{"formula": "Pt6AgIn", "sg": "#123", "case": "point defect Mg_Ag, 1 of 4 replaced", "xc": "DFT-HSE06", "density of states within about 0.4 eV of the Fermi energy [states/eV per atom]": 0.663}
{"formula": "LiLuC2O6", "sg": "#148", "case": "point defect In_Lu, 1 of 4 replaced", "xc": "DFT-r2SCAN", "substitutional energy [eV]": 5.2}
{"formula": "BaAg2Al2", "sg": "#139", "case": "point defect V_Ag^×, 25-atom simulation cell", "xc": "DFT-PBEsol", "density of states within about 0.4 eV of the Fermi energy [states/eV per atom]": 0.566}
{"formula": "NbPtCu", "sg": "#187", "case": "(11-20) facet, 6.5-Å-thick slab", "xc": "DFT-PBEsol", "work function [eV]": 4.9}
{"formula": "ordered YSe0.75S0.25", "sg": "#221", "case": "point defect V_Se^×, 32-atom cell, μi = μi(pure element)", "xc": "DFT-PBEsol", "defect formation energy [eV]": 3.7}
{"formula": "NiAgZn4", "sg": "C2/m", "case": "(100) surface, 12.9 Å film", "xc": "r2SCAN+rVV10", "theoretical band-gap energy [eV]": 0.0}
{"formula": "HgZn2Te3", "sg": "#8", "case": "point defect Cl_Te (site 1 of 6), 1 of 18 replaced", "xc": "DFT-r2SCAN", "theoretical maximum gap around the Fermi energy [eV]": 0.832, "theoretical gap between the highest occupied and lowest unoccupied levels [eV]": 0.000}
{"formula": "Zr2AlSi2", "sg": "#15", "xc": "rMS-RPBEl", "density of states within about 0.2 eV of the Fermi energy [states/eV per atom]": 0.442}
{"formula": "CrMnSe4", "case": "atomically thin sheet", "xc": "DFT-PBEsol", "work function [eV]": 5.3}
{"formula": "Pt3Ni5", "sg": "#123", "case": "(110) facet, 5.6-Å-thick slab", "xc": "MACE-MPA-0 (machine-learned potential)", "surface formation energy [J m⁻²]": 2.0}
{"formula": "CuBiO3", "case": "(001) thin film, ~13 Å thick, indexed on the ordered crystal's axes", "xc": "DFT-HSE06", "theoretical lowest direct band-gap energy E_dir [eV]": 1.938}
{"formula": "Y3GeTe2", "sg": "#71", "case": "(100) facet, 4.2-Å-thick slab", "xc": "r2SCAN+SOC", "density of states within about 0.2 eV of the Fermi energy [states/eV per atom]": 0.608}
{"formula": "strontium orthostannate (Sr2SnO4)", "sg": "#64", "case": "point defect P_Sn, P doping level: 16.7%", "xc": "DFT-HSE06", "theoretical maximum gap around the Fermi energy [eV]": 3.947, "theoretical gap between the highest occupied and lowest unoccupied levels [eV]": 0.000, "lab value": "undoped Sr2SnO4 (Cmce): optical gap 4.6 eV (roughly, at an unstated temperature, by optical absorption)"}
{"formula": "L12 NbRu3", "sg": "Pm-3m", "case": "(311) surface, 4.6 Å film", "xc": "PET-MAD-S 1.6 (machine-learned potential)", "surface formation energy [J m⁻²]": 2.7}
{"formula": "ordered Hf0.8Ti0.2N", "sg": "#87", "case": "(100) facet, 3.5-Å-thick slab", "xc": "DFT-PBEsol", "surface formation energy [J m⁻²]": 2.2}
{"formula": "double perovskite La2ZnRhO6", "case": "(010) facet, 8.5-Å-thick slab", "xc": "DFT-HSE06", "magnetic moment [μ_B/atom]": 0.1}
{"formula": "Cu8In3Sn", "sg": "#156", "xc": "HISS", "density of states within about 0.4 eV of the Fermi energy [states/eV per atom]": 0.203}
{"formula": "MgPtPdAl", "sg": "#216", "case": "(110) facet, 17.4-Å-thick slab", "xc": "DFT-HSE06", "theoretical band-gap energy [eV]": 0.0}
{"formula": "Pt3Zn2", "sg": "R-3m", "xc": "SevenNet-l3i5 (machine-learned potential)", "lowest zone-centre optic mode frequency (negative when imaginary) [1/cm]": 44.31}
{"formula": "ThC", "case": "(001) film, about 8 Å thick, with Nb for the outermost Th", "xc": "DFT-r2SCAN", "theoretical band-gap energy [eV]": 0.0}
{"formula": "NbPd12Al3", "sg": "#123", "case": "point defect Zn_Pd (site 2 of 5), Zn doping level: 8.33%", "xc": "MS1", "density of states within about 0.4 eV of the Fermi energy [states/eV per atom]": 0.227}
{"formula": "K5AuCl4", "sg": "#12", "xc": "DFT-PBEsol", "remark": "doubtful", "electron effective mass m* [m0]": 0.84}
{"formula": "LaAl2C2", "sg": "#164", "case": "point defect C_i^×, 30-atom simulation cell", "xc": "DFT-r2SCAN", "density of states within about 0.4 eV of the Fermi energy [states/eV per atom]": 0.192}
{"formula": "glaserite-type K3ScV2O8", "case": "point defect Vac_O^× (2-fold site), 42-atom cell, μi = μi(pure element)", "xc": "AM05", "remark": "doubtful: it includes the strain energy of another functional's geometry", "defect formation energy [eV]": 5.4}
{"formula": "IrIn", "sg": "#12", "case": "(100) facet, 12.0-Å-thick slab", "xc": "DFT-PBEsol", "remark": "doubtful: the cells may differ in a second way, such as a distortion that only some of them made, so their differences needn't come from the stated change", "work function [eV]": 4.1}
{"formula": "PtGeTe", "sg": "#198", "case": "(001) facet, 15.6-Å-thick slab", "xc": "DFT-HSE06", "ionisation energy [eV]": 5.0}
{"formula": "Ag3ICl2Br6", "sg": "#12", "xc": "DFT (LDA)", "remark": "doubtful: it includes the strain energy of another functional's geometry", "AgIBr2–AgClBr2 mixing energy (C2/m endmembers as reference) [meV atom⁻¹]": 6.370}
{"formula": "MoAl", "sg": "Fd-3m", "case": "(110) surface, 4.4 Å film", "xc": "DFT-HSE06", "density of states within about 0.2 eV of the Fermi energy [states/eV per atom]": 0.809}
{"formula": "Zr8C4N", "sg": "#166", "xc": "DFT-PBEsol", "mean atomic volume [Å3/atom]": 15}
{"formula": "MnCoB2", "sg": "#26", "case": "point defect Mn_Co^×, 32-atom simulation cell", "xc": "DFT-r2SCAN", "density of states within about 0.4 eV of the Fermi energy [states/eV per atom]": 0.444, "spin polarisation of the electronic states near the Fermi level [%]": -38.90, "net spin magnetisation per cell [μB]": 20.53, "largest atomic spin magnetic moment [μB]": 2.349}
{"formula": "MgCd2Zn3S6", "sg": "#157", "xc": "MGGAC", "theoretical band-gap energy [eV]": 2.9}
{"formula": "ScBi2SbSe6", "sg": "Cm", "case": "sheet, 1 layer", "xc": "HSE06+D3", "theoretical band-gap energy [eV]": 1.4}